Simulation summary

Within PET-OMAD-S (machine-learned potential), pyrite-type SnO2 (Pa-3, no. 205) is found to have a bulk modulus B_0 of 203 GPa. When it is measured, the bulk modulus is 246 GPa (powder, multi-anvil X-ray diffraction). Ga substituting for Sc in YScIn2N4 (R-3m) (1 in 4) was studied in r²SCAN, where its energy of substitution equals 4.64 eV. Within r²SCAN, a neutral monovacancy in cubic Hf (Fm-3m, no. 225) (simulation box of 27 atoms) is found to have a density of electronic states g(E) within roughly 0.4 eV on either side of the Fermi level of 1.294 states/eV per atom. ScAlN2 (R-3m) was studied in LDA, where its calculated VBM–CBM gap equals 0.65 eV.